Simulation summary

Task: estimate the PET-OMat-S (machine-learned potential) result for CaSn2Te3 (space group P-3m1) (+1% biaxial strain in the (0001) plane).
Answer: volume 33.6 Å³ per atom

Task: estimate the HSE06 result for magnesium cadmium zinc oxide (MgCdZn4O6) (space group No. 143).
Answer: calculated band gap 2.55 eV

Task: estimate the LDA result for intermetallic ZrScGa4 (space group No. 191).
Answer: density of states within about 0.2 eV of the Fermi level 0.269 states/eV per atom

Q: What does PBEsol give for silver indium gallium oxide (Ag2InGaO4) (space group No. 164)?
A: The median energy of the optical transitions is 4.942 eV.

Q: What does r²SCAN give for intermetallic LiNbRhTl (space group No. 216)?
A: The hole mass (harmonic mean over directions) is 0.333 m_e, the shear modulus (Hill average) is 54.44 GPa, the Young's modulus (Hill average) is 145.3 GPa, the elastic constant C11 is 191.7 GPa and the elastic constant C12 is 123.9 GPa.

Q: What does optB86b-vdW give for intermetallic Sr2NiCu (space group No. 194) (remark: doubtful: it includes the strain energy of another functional's geometry)?
A: The energy of formation is -0.09 eV per atom.

Task: estimate the GFN1-xTB (tight binding) result for 3R-WS2 (space group R3m) (remark: doubtful: it relaxed to a cell whose proportions differ from the given one's by over 8%).
Answer: hole mass (harmonic mean over directions) 0.601 m_e
Experiment gives WS2 (single layer, P63/mmc) a hole mass of 0.4 m_e (monolayer, film, 110 K, ARPES).

Q: What does PBEsol give for aluminum zirconium carbide (Al4Zr2C5) (space group No. 166) (+1% uniaxial strain along [1-100])?
A: The volume is 12.0 Å³ per atom.
In the lab, unstrained Al4Zr2C5 (R3m) shows a volume of 11.86 Å³/atom (diffraction).

Task: estimate the r²SCAN result for intermetallic TaNbPd4 (space group No. 65) (-2% biaxial strain in the (001) plane).
Answer: volume 15.4 Å³ per atom

Task: estimate the OFR2 result for intermetallic In3Sn4 (space group No. 12) (remark: doubtful: it includes the strain energy of another functional's geometry).
Answer: energy of formation 0.09 eV per atom

Task: estimate the r²SCAN+D3(BJ) result for C2H6O6 (space group No. 14).
Answer: lowest optical phonon at the zone centre (negative if imaginary) 67.01 cm⁻¹

Q: What does rMS-RPBEl give for CuO4S (space group No. 82) (remark: doubtful: it relaxed to a cell whose proportions differ from the given one's by over 8%)?
A: The energy of formation is -0.95 eV per atom.
Experimentally, CuO4S (Pnma) has a formation enthalpy of -771.4 kJ/mol (298 K).

Task: estimate the r²SCAN result for intermetallic CuPtAgAl (space group No. 216).
Answer: density of states within about 0.2 eV of the Fermi level 0.306 states/eV per atom and mean Fermi velocity 11.21 10⁵ m/s

Q: What does LDA give for magnesium cadmium mercury telluride (Mg3Cd2HgTe6) (space group No. 8) (remark: doubtful: it includes the strain energy of another functional's geometry)?
A: The energy of formation is -0.52 eV per atom.

Task: estimate the PBEsol result for barium strontium oxide (Ba4SrO5) (space group No. 87) (remark: doubtful).
Answer: mean electron mass 0.51 electron masses

Task: estimate the r²SCAN result for MnFe8Ni3 (space group Pmmm).
Answer: longitudinal speed of sound in a polycrystal 6.022 km/s, transverse speed of sound in a polycrystal 3.250 km/s and elastic Debye temperature 475.5 K

Q: What does r²SCAN give for potassium sodium strontium chloride (KNaSr2Cl6) (space group No. 146) (+2.25% uniaxial strain along [11-20]) (remark: doubtful)?
A: The hole mass (harmonic mean over directions) is 1.662 m_e.

Q: What does rev-vdW-DF2 give for Cl2O2Pb2Zn (space group No. 12)?
A: The mean electron mass is 0.47 electron masses.

Task: estimate the MACE-MPA-0 (machine-learned potential) result for strontium calcium ruthenium oxide (Sr2CaRuO6) (space group No. 87) (-2.4% biaxial strain in the (001) plane).
Answer: volume 13.7 Å³ per atom

Q: What does r²SCAN+D3(BJ) give for SSb4SeTe4 (space group No. 8)?
A: The lattice constant a is 20.11 Å, the lattice constant b is 4.178 Å, the lattice constant c is 7.241 Å, the density is 6.097 g/cm³, the mean distance to the nearest neighbour is 2.868 Å and the β of the conventional cell is 97.11 °.

Q: What does HSE06+D3(BJ) give for C4H6Cl10Si4 (space group No. 2) (at 8 GPa) (remark: without LO-TO splitting)?
A: The top optical phonon is 3166 cm⁻¹.

Task: estimate the PET-OMat-S (machine-learned potential) result for LaAgIn2Al (space group I-4m2) (remark: without LO-TO splitting).
Answer: top optical phonon 223 cm⁻¹

Task: estimate the PBEsol result for intermetallic NbMoCo6 (space group No. 123).
Answer: bulk modulus 254 GPa

Task: estimate the r²SCAN+D3(BJ) result for indium nitride (InN) (space group No. 216) (+6.75% shear strain between [110] and [001]).
Answer: energy relative to the unstrained cell 18.50 meV/atom and shear stress 5.711 GPa

Task: estimate the PBEsol result for B2Ga2InSb5 (space group No. 160).
Answer: volume 25.2 Å³ per atom

Q: What does BLYP give for indium gallium nitride (In2Ga3N5) (space group No. 160)?
A: The mean electron mass is 0.07 electron masses.

Task: estimate the MS1 result for intermetallic TaPdNi2 (space group No. 123).
Answer: density of states within about 0.2 eV of the Fermi level 1.049 states/eV per atom and mean Fermi velocity 2.325 10⁵ m/s

Q: What does MN12-SX give for spinel CdGa2O4 (space group No. 227) (at 4 GPa)?
A: The mean electron mass is 0.27 electron masses.

Q: What does OFR2 give for Ag2Co2TeO6 (space group C2/m)?
A: The net moment is 0.55 μB per atom.

Q: What does PBEsol give for intermetallic Cu3Al5 (space group No. 12)?
A: The energy of formation is -0.11 eV per atom.

Task: estimate the MACE-MPA-0 (machine-learned potential) result for silver lead molybdenum oxide (Ag2PbMo2O8) (space group No. 166).
Answer: bulk modulus 60 GPa

Task: estimate the MACE-MPA-0 (machine-learned potential) result for intermetallic V4WIn3 (space group No. 123).
Answer: lowest optical phonon at the zone centre (negative if imaginary) 64.45 cm⁻¹